1. r-BN (space group R3m), sheet, 2 layers: HSE06@PBE calculated smallest direct gap 5.931 eV [experimental value: BN (hexagonal (layered), P63/mmc): smallest direct gap 6.42 eV (film, 300 K, photocurrent excitation spectroscopy)]
2. B1 strontium monosulfide, (0 0 1)-oriented surface, d_slab = 9.0 Å: HSE06@PBE calculated smallest direct gap 3.607 eV [experimental value: bulk SrS (NaCl structure, Fm-3m): smallest direct gap 4.83 eV (2 K, at X)]
3. N2ScY (space group #123), (1 1 0)-oriented surface, d_slab = 9.4 Å: PBEsol (remark: doubtful: the gap is so narrow that the bands may be crossed or inverted) calculated smallest direct gap 0.018 eV
4. akimotoite (magnesium metasilicate), (11-20)-oriented surface, d_slab = 7.1 Å: r²SCAN calculated smallest direct gap 4.209 eV [experimental value: bulk MgSiO3 (enstatite, Pbca): band gap 8.8 eV (300 K, normal-incidence specular reflectance)]
5. MgCdZn2Te4 (space group Cm): LAK calculated smallest direct gap 2.078 eV
6. MgZnSSe (space group P3m1), (11-20) surface, 4.1 Å film: HSE06@PBE calculated smallest direct gap 4.062 eV
7. 2H-SSeW (space group #186), two-dimensional (2D) nanosheet, 1-layer slab: PBE0@PBE calculated smallest direct gap 2.986 eV [experimental value: SSeW (alloy, P63/mmc): optical gap 1.77 eV (1 layer, micro-photoluminescence peak)]
8. zinc-blende boron antimonide, (1 1 0)-oriented surface, d_slab = 3.7 Å: vdW-DF-cx calculated smallest direct gap 1.708 eV
9. strontium dichloride (space group #58), (1 0 0)-oriented surface, d_slab = 6.6 Å: HSE06@PBE calculated smallest direct gap 6.426 eV [experimental value: bulk SrCl2 (Fm-3m): band gap 7.5 eV (Cl K and L2)]
10. ordered SnS0.5Se1.5 (space group #6), two-dimensional (2D) nanosheet, 1-layer slab: rev-vdW-DF2 calculated smallest direct gap 0.844 eV
11. In3Al2As5 (space group R3m), (11-20) surface, 4.2 Å film: HSE03 calculated smallest direct gap 2.377 eV
12. titanium trisulphide (space group #11), two-dimensional (2D) nanosheet, number of layers: 2: r²SCAN+D3(BJ) calculated smallest direct gap 0.508 eV [experimental value: bulk TiS3 (P21/m): band gap 0.9 eV (77 K, photocurrent spectroscopy)]
13. Bi2Sb2S3Te3 (space group Cm): LDA calculated smallest direct gap 0.351 eV
14. ordered BiSbSe1.5Te1.5 (space group #8), two-dimensional (2D) nanosheet, 1-layer slab: RPBE+D3 calculated smallest direct gap 1.241 eV
15. Al3PAsSb (space group Imm2): HSE06 calculated smallest direct gap 1.840 eV
16. S4SnZr (space group #10): HSE06 calculated smallest direct gap 1.476 eV
17. Hf2In2O7 (space group #12): PBEsol calculated smallest direct gap 2.619 eV
18. rock-salt lead monoselenide (space group #225): HSEsol calculated smallest direct gap 0.772 eV [experimental value: smallest direct gap 0.29 eV (rocksalt, 300 K, direct)]
19. MgO2Sn (space group #11): PBEsol calculated smallest direct gap 2.288 eV
20. indium(II) selenide (space group #160), two-dimensional (2D) nanosheet, number of layers: 2: PBEsol+D3(BJ) calculated smallest direct gap 1.077 eV [experimental value: bulk InSe (rhombohedral, R3m): smallest direct gap 1.35 eV]
21. cubic aluminium nitride (space group #216), (1 1 0)-oriented surface, d_slab = 9.3 Å: WC calculated smallest direct gap 2.948 eV [experimental value: AlN (F-43m): smallest direct gap 5.93 eV (film, spectroscopic ellipsometry)]
22. rock-salt YN (space group Fm-3m): PBE calculated smallest direct gap 0.612 eV [experimental value: smallest direct gap 1.45 eV (powder, optical absorption edge)]
23. SbScSe2Te (space group #160), two-dimensional (2D) nanosheet, 1-layer slab: LDA calculated smallest direct gap 0.745 eV
24. ScInN2 (space group P4/mmm): HSEsol calculated smallest direct gap 2.061 eV
25. C3Si (space group #160): PBE0@PBE calculated smallest direct gap 4.887 eV
26. AuI3Rb (space group #12), (1 0 0)-oriented surface, d_slab = 17.6 Å: HSE06@PBE calculated smallest direct gap 1.245 eV
27. ordered Hg0.5Zn0.5S0.5Se0.5 (space group #156), (11-20)-oriented surface, d_slab = 6.0 Å: PBEsol calculated smallest direct gap 1.610 eV
28. rock-salt tin monotelluride, (0 0 1)-oriented surface, d_slab = 12.6 Å: HSE06 (remark: doubtful: the k-points may have missed a band edge, or a crossing of bands) calculated smallest direct gap 1.001 eV [experimental value: bulk SnTe (rock-salt, Fm-3m): band gap 0.3 eV (0 K, direct)]
29. rock-salt sodium fluoride, (0 0 1)-oriented surface, d_slab = 11.7 Å: PBE calculated smallest direct gap 5.658 eV [experimental value: bulk NaF (NaCl structure, Fm-3m): band gap 11.6 eV]
30. rhombohedral BiI3 (space group R-3): PBE0@PBE calculated smallest direct gap 3.677 eV [experimental value: smallest direct gap 1.96 eV (single crystal, spectroscopic ellipsometry)]
31. HfO2 (space group P42/nmc), (100) surface, 5.4 Å film: HSE06@PBE calculated smallest direct gap 4.290 eV [experimental value: bulk HfO2 (phase not stated): smallest direct gap 5.9 eV]
32. wurtzite MgO (space group P63mc), (11-20) surface, 6.6 Å film: r²SCAN+D4 calculated smallest direct gap 3.708 eV [experimental value: bulk MgO (Fm-3m): band gap 7.77 eV]